{"formula": "YSbSe", "sg": "P4/nmm", "xc": "DFT-r2SCAN", "volume [Å3/atom]": 25.4}
{"formula": "GaZnSi2P4", "sg": "No. 166", "xc": "r2SCAN+rVV10", "volume [Å3/atom]": 15.7}
{"formula": "CdCa3Se4", "sg": "No. 221", "xc": "r2SCAN+rVV10", "volume [Å3/atom]": 25.0}
{"formula": "IrTh2S", "sg": "No. 141", "xc": "DFT-r2SCAN", "volume [Å3/atom]": 25.5}
{"formula": "VTiSb", "sg": "No. 62", "xc": "DFT-r2SCAN", "volume [Å3/atom]": 17.9}
{"formula": "Ru2AuAgSe5", "sg": "No. 29", "xc": "r2SCAN+rVV10", "volume [Å3/atom]": 18.7}
{"formula": "antipovite (Cu5O10P2)", "xc": "DFT-HSE06", "volume [Å3/atom]": 11.8, "experiment": "volume 11.35 Å³/atom (diffraction)"}
{"formula": "Rh3B7O13Br", "sg": "F-43c", "xc": "DFT-r2SCAN", "volume [Å3/atom]": 9.3}
{"formula": "Li24Zr6O29", "sg": "No. 8", "xc": "r2SCAN+rVV10", "volume [Å3/atom]": 9.4}
{"formula": "Mn2Pd", "sg": "Cmcm", "xc": "DFT-r2SCAN", "volume [Å3/atom]": 14.8}
{"formula": "Ga2ZrO5", "sg": "C2/c", "xc": "DFT-r2SCAN", "volume [Å3/atom]": 11.0}
{"formula": "TiRu2O6", "sg": "Pbcn", "xc": "DFT-r2SCAN", "volume [Å3/atom]": 10.4}
{"formula": "Zr4RhSi4", "sg": "C2/m", "xc": "DFT-r2SCAN", "volume [Å3/atom]": 17.1}
{"formula": "Sc2Be3C3", "sg": "P63/mmc", "xc": "r2SCAN+rVV10", "volume [Å3/atom]": 9.5}
{"formula": "Co3Sn3As4", "sg": "C2/c", "xc": "r2SCAN+rVV10", "volume [Å3/atom]": 17.8}
{"formula": "Mo2PtCuS6", "sg": "No. 62", "xc": "r2SCAN+rVV10", "volume [Å3/atom]": 17.4}
{"formula": "AlMn2Nb2", "sg": "No. 12", "xc": "DFT-PBEsol", "volume [Å3/atom]": 14.0}
{"formula": "Cr2InAs3", "sg": "Pmn21", "xc": "r2SCAN+rVV10", "volume [Å3/atom]": 20.0}
{"formula": "Ag2MnV3Se2S6", "sg": "R3m", "xc": "r2SCAN+rVV10", "volume [Å3/atom]": 19.2}
{"formula": "Al3O5", "sg": "No. 2", "xc": "DFT-r2SCAN", "volume [Å3/atom]": 10.0}
{"formula": "Ta(CN2)N", "sg": "P-6m2", "xc": "r2SCAN+rVV10", "volume [Å3/atom]": 13.3}
{"formula": "Co5V7H10", "sg": "No. 123", "xc": "DFT-r2SCAN", "volume [Å3/atom]": 7.9}
{"formula": "Au2CaBaAs2", "sg": "No. 58", "xc": "DFT-r2SCAN", "volume [Å3/atom]": 25.1}
{"formula": "OsNaO3", "sg": "No. 148", "xc": "DFT-HSE06", "volume [Å3/atom]": 12.6}
{"formula": "CoAlB3O8H", "sg": "No. 11", "xc": "DFT-r2SCAN", "volume [Å3/atom]": 7.1}
{"formula": "Sn6(S6)(P2S6)6", "sg": "P1", "xc": "r2SCAN+rVV10", "volume [Å3/atom]": 23.1}
{"formula": "GaFe2Ti2C3", "sg": "No. 194", "xc": "DFT-r2SCAN", "volume [Å3/atom]": 10.4}
{"formula": "CuRu", "sg": "No. 51", "xc": "DFT-r2SCAN", "volume [Å3/atom]": 12.8}
{"formula": "Al3InO6", "sg": "No. 33", "xc": "DFT-r2SCAN", "volume [Å3/atom]": 10.1}
{"formula": "Zn2RuRe2P3", "sg": "No. 6", "xc": "r2SCAN+rVV10", "volume [Å3/atom]": 14.5}
{"formula": "Ni2CoMoO6", "sg": "P2/c", "xc": "r2SCAN+U", "volume [Å3/atom]": 10.9}
{"formula": "WZr2N4", "sg": "No. 227", "xc": "DFT-r2SCAN", "volume [Å3/atom]": 12.8}